{"compound": "orthorhombic perovskite YGaO3", "system": "Al substituting for Ga (AlGa), 1 out of 8", "method": "r2SCAN", "theoretical widest DOS gap near the Fermi level EF [eV]": 5.016, "theoretical energy of the lowest unoccupied state relative to the highest occupied state [eV]": 5.016}
{"compound": "Rb2Hg2SnI4", "space_group": "I4/mmm", "method": "PBEsol", "lowest zone-centre optic mode frequency (negative when imaginary) [cm-1]": 25.35}
{"compound": "EuPt4In", "space_group": "F-43m", "system": "Y substituting for Eu (YEu), 1 out of 4", "method": "r2SCAN", "DOS near EF (about ±0.4 eV) [states/eV per atom]": 1.149, "spin polarisation in the vicinity of the Fermi level [%]": 67.05, "net μ_spin per cell [Bohr magnetons]": 19.93, "largest single-site spin moment (m_max) [Bohr magnetons]": 6.378}
{"compound": "MnCr2O8", "space_group": "P-3", "system": "two-dimensional crystal, 1 monolayer", "method": "mTASK", "largest single-site spin moment (m_max) [Bohr magnetons]": 3.063}
{"compound": "Ta15Ru", "space_group": "Pm-3m", "system": "neutral Ta-site vacancy (VTa) (site 1 of 4), supercell of 32 atoms", "method": "SG4", "DOS near EF (about ±0.4 eV) [states/eV per atom]": 1.105}
{"compound": "TaNbN", "space_group": "P21/m", "method": "LDA", "DOS near EF (about ±0.2 eV) [states/eV per atom]": 0.418}
{"compound": "Sc3HfC2S2", "space_group": "P3m1", "method": "r2SCAN+D3(BJ)+SOC", "DOS near EF (about ±0.2 eV) [states/eV per atom]": 0.258}
{"compound": "Sn3Ge3Si8", "space_group": "P1", "method": "PBEsol", "DOS near EF (about ±0.4 eV) [states/eV per atom]": 0.076}
{"compound": "(11-20)-oriented Sr2NiCu surface", "space_group": "R3m", "system": "slab thickness = 8.3 Å", "method": "r2SCAN", "work function Φ [eV]": 2.70}
{"compound": "RhNi3", "system": "slab cut parallel to the (100) plane, approximately 8 Å in thickness, {0001}-oriented in the parent hexagonal frame, cobalt in place of the outermost nickel", "method": "PBEsol", "theoretical band gap [eV]": 0.00}
{"compound": "Ta3MoSi2C6", "space_group": "P3m1", "method": "HSE06", "DOS near EF (about ±0.4 eV) [states/eV per atom]": 0.309}
{"compound": "TaPt2Ni", "space_group": "Pmmn", "method": "BEEF-vdW", "DOS near EF (about ±0.4 eV) [states/eV per atom]": 0.545}
{"compound": "YPd3Al2", "space_group": "P63/mmc", "system": "Zn substituting for Pd (ZnPd) (4-fold site), 1 out of 24", "method": "r2SCAN", "lattice parameter a [Å]": 4.329, "unit-cell parameter c [Å]": 12.70, "average bond length at the dopant site (4 nearest neighbors) [Å]": 2.656, "change in average atomic volume [%]": 0.122}
{"compound": "normal spinel MgAl2O4", "method": "SevenNet-l3i5 (machine-learned potential)", "mean atomic volume [Å^3/atom]": 9.7, "expt.": "volume 9.42 Å³/atom (diffraction)"}
{"compound": "Cs2Te3", "space_group": "Immm", "method": "PBEsol", "formation energy [eV atom⁻¹]": -0.77}
{"compound": "In4AlP3Sb2", "space_group": "I-4m2", "system": "Ti substituting for In (next to 4 P), 1 in 12", "method": "PET-OMat-S (machine-learned potential)", "substitution energy E_sub [eV]": -0.22}